How well do first-principles methods describe K3ErSi3O8(OH)2 (Pnma)?

### Volume
| source | value | notes |
|---|---|---|
| DFT-r2SCAN | 13.61 Å³/atom | calculated |
| measured | 13.73 Å³/atom | 293 K, diffraction |